Computed values

CaCu4Zn2 (I4/mmm), on the lattice of CaAg4Zn2 by hybrid DFT (HSE06) → density of states within about 0.2 eV of the Fermi level 0.291 states/eV per atom
Cs$_{2}$H$_{9}$Ni$_{3}$Rb (#166) by MACE-MPA-0 (machine-learned potential) → formation energy -0.13 eV/atom
ordered In$_{0.25}$Ga$_{0.75}$P$_{0.25}$Sb$_{0.75}$ (#25) by vdW-DF3-opt1 → calculated band gap 0.00 eV
zinc peroxide (#205), (001) biaxial strain, ε = -1.5% by DFT (PBEsol) → calculated band gap 2.18 eV [measured: ZnO2 (Pa-3): band gap 4.6 eV (nanostructure, optical absorption)]
RhSi$_{2}$Y$_{2}$ (#127) by DFT (PBEsol) → calculated band gap 0.00 eV
BaAu2Sn2 (P21/m) by optB86b-vdW (remark: doubtful) → density of states within about 0.2 eV of the Fermi level 0.487 states/eV per atom
MoNi$_{3}$ (#194) by DFT (PBEsol) → elastic constant C33 452.3 GPa, elastic constant C44 82.85 GPa, Poisson's ratio (Hill average) 0.323, longitudinal speed of sound in a polycrystal 6.308 km/s, transverse speed of sound in a polycrystal 3.229 km/s, elastic Debye temperature 477.4 K
AlCdO$_{4}$V (#74) by hybrid DFT (HSE06) → magnetic moment 0.29 μB/atom
BiLi$_{2}$NbO$_{6}$ (#148) by DFT (PBEsol) → volume 11.2 Å³/atom
Ga$_{2}$Pd$_{2}$ScY (#164) by DFT (PBEsol) → volume 18.1 Å³/atom
CuPtTe$_{4}$ (#10) by DFT (PBEsol) → volume 23.6 Å³/atom
O$_{8}$SeTe$_{3}$ (#6) by r²SCAN+D3(BJ) → mean distance from Se to its 3 nearest neighbours 1.735 Å, mean distance from Te to its 3 nearest neighbours 1.912 Å
AuGaHf (#216) by DFT (LDA) (remark: without LO-TO splitting) → highest zone-center phonon 183 cm-1
AlAs$_{2}$Ga$_{2}$Sb$_{5}$ (#160) by MACE-MPA-0 (machine-learned potential) (remark: without LO-TO splitting) → highest zone-center phonon 263 cm-1
tetragonal Ca3AsFBr2 (P4/mmm, #123) by MS2 → hole mass (harmonic mean over directions) 0.411 m_e
magnesium metagermanate (#51) by PET-OMat-S+D3(BJ) (machine-learned potential) → elastic Debye temperature 439.9 K
MgSbSr (#139) by SCAN → volume 29.5 Å³/atom
silver niobium oxide (#99) by DFT (LDA) → volume 12.1 Å³/atom [measured: AgNbO3 (Pbcm): volume 12.15 Å³/atom (292 K, diffraction)]
Ga5P3Sb2 (R3m) by DFT (PBEsol) → bulk modulus 66 GPa
Ge$_{2}$S$_{7}$Sc$_{2}$ (#12) by DFT (PBEsol) → bulk modulus 54 GPa
potassium auride (#63) by DFT (r2SCAN) → formation energy -0.34 eV/atom
Ag$_{2}$Zn (#139), (100) biaxial strain, ε = -1.2% by DFT (r2SCAN) → density of states within about 0.2 eV of the Fermi level 0.269 states/eV per atom, mean Fermi velocity 11.95 10⁵ m/s, mean in-plane stress, positive in tension -0.984 GPa
hcp iron, +1.5% shear, axes [0001] and [1-100] by vdW-DF2 → density of states within about 0.2 eV of the Fermi level 1.433 states/eV per atom, mean Fermi velocity 3.314 10⁵ m/s, energy relative to the unstrained cell 1.051 meV/atom, shear stress 2.054 GPa
AlAs$_{6}$Ga$_{4}$Sc (#156), at the lattice parameters of ScGa$_{4}$AlP$_{6}$ by DFT (PBEsol) (remark: without LO-TO splitting) → highest zone-center phonon 412 cm-1
LiNiPbSc (#216) by DFT (PBEsol) (remark: without LO-TO splitting) → highest zone-center phonon 388 cm-1
AlAsHNa (#186), -2% uniaxial deformation along [11-20] by DFT (r2SCAN) → mean transverse strain 0.535 %
Cd$_{3}$PbSe$_{3}$Te (#25), (010) biaxial strain, ε = +3% by DFT (PBEsol) → static dielectric constant 12.1
H$_{6}$PdRb$_{2}$ (#225) by DFT (LDA) (remark: without LO-TO splitting) → highest zone-center phonon 1973 cm-1
ordered WZr$_{0.5}$Ti$_{0.5}$N$_{2}$ (#156) by PET-OMAD-S (machine-learned potential) (remark: without LO-TO splitting) → highest zone-center phonon 666 cm-1
SnTe$_{2}$Zn (#160) by rev-vdW-DF2 → density 5.505 g/cm³, mean distance to the nearest neighbour 2.718 Å, lattice constant a 4.281 Å, lattice constant c 25.04 Å, mean distance from the Te site to its 3 nearest neighbours 2.765 Å
HfMg (#129) by DFT (PBEsol) → volume 22.0 Å³/atom
MgMoN$_{2}$ (#194), (0001) biaxial strain, ε = +1% by DFT (r2SCAN) → energy relative to the unstrained cell 4.001 meV/atom, mean in-plane stress, positive in tension 6.869 GPa